We ran rVV10 on Sn2STe3 [Cm] (remark: without LO-TO splitting) and found that its top optical phonon is 293 cm⁻¹.

When the titanium carbide Ti3C [Cmmm] is calculated with MACE-MPA-0 (machine-learned potential) (remark: without LO-TO splitting), the top optical phonon is 510 cm⁻¹.

When intermetallic LiIn5 [P4/mmm] is calculated with PET-OMat-S (machine-learned potential) (remark: without LO-TO splitting), the top optical phonon is 256 cm⁻¹.

We ran DFT (PBEsol) on the potassium lutetium selenide KLuSe2 [P-3m1] ((10-10) in-plane biaxial strain of -1%) (remark: without LO-TO splitting) and found that its top optical phonon is 184 cm⁻¹.

We ran PET-OMat-S (machine-learned potential) on HgZn2S2Se [Imm2] (remark: without LO-TO splitting) and found that its top optical phonon is 286 cm⁻¹.

When AgHI2 [I4/mcm] is calculated with DFT (PBEsol) (remark: without LO-TO splitting), the top optical phonon is 878 cm⁻¹.

When intermetallic Ti2Ni [I4/mmm] (lattice fixed to that of Ti2Pd) is calculated with DFT (PBEsol) (remark: without LO-TO splitting), the top optical phonon is 283 cm⁻¹.

When the palladium nickel oxide PdNiO2 [R-3m] is calculated with r2SCAN meta-GGA (remark: without LO-TO splitting), the top optical phonon is 628 cm⁻¹.

We ran r2SCAN meta-GGA on NbPt2 [I4/mmm] (remark: without LO-TO splitting) and found that its top optical phonon is 171 cm⁻¹.

When α-TeO2 [P41212] (+1.2% uniaxial strain along [100]) is calculated with DFT (PBEsol) (remark: without LO-TO splitting), the top optical phonon is 723 cm⁻¹. When unstrained TeO2 (alpha-TeO2 tetragonal, P41212) is measured, the highest zone-centre phonon is 784 cm⁻¹ (single crystal, polarized Raman).

When the rubidium palladium fluoride Rb2PdF5 [P4/mmm] is calculated with HSE12s (remark: without LO-TO splitting), the top optical phonon is 558 cm⁻¹.

We ran PET-MAD-S 1.6+D3(BJ) (machine-learned potential) on Mo2W2Se7S [Cm] (-1.5% uniaxial strain along [001]) (remark: without LO-TO splitting) and found that its top optical phonon is 401 cm⁻¹.

When intermetallic MoIr2Ga [P4/mmm] is calculated with DFT (PBEsol) (remark: without LO-TO splitting), the top optical phonon is 260 cm⁻¹.

When beta-cristobalite SiO2 [I-42d] (+4.5% shear strain between [110] and [001]) is calculated with HSE06 hybrid DFT (remark: without LO-TO splitting), the top optical phonon is 1162 cm⁻¹. In the lab, unstrained SiO2 (rutile (stishovite), P42/mnm) shows a highest zone-centre phonon of 967 cm⁻¹ (Raman scattering).

We ran LDA+SOC on Th2P2Se [P-3m1] (remark: without LO-TO splitting) and found that its top optical phonon is 267 cm⁻¹.

When intermetallic InSn [P4/mmm] ([100] axis strained uniaxially by +1%) is calculated with DFT-LDA (remark: doubtful: the k-mesh, or the interpolation on it, may be too coarse; without LO-TO splitting), the top optical phonon is 93 cm⁻¹.